| compound | symmetry | experiment | functional | largest local spin magnetic moment μ_spin [μB] |
|---|---|---|---|---|
| rutile FeF2 | P42/mnm | ordered moment 3.93 μB (rutile, single crystal, for Fe, high-energy nonresonant magnetic x-ray diffraction) | PBEsol | 3.440 |